DFT (r2SCAN) predicts that ScMnGe [P4/nmm] has an electronic DOS in a window of about ±0.2 eV centered on the Fermi energy of 0.493 states/eV per atom, a DOS spin polarization near E_F of -52.27 % and a maximum local spin moment of 3.886 Bohr magnetons.

Experimentally, ZnO2 (Pa-3) has a band gap of 4.6 eV (nanostructure, optical absorption). hybrid DFT (HSE06) predicts that pyrite-type ZnO2 (-1.5% uniaxial strain along [111]) has a calculated band gap E_g of 4.47 eV.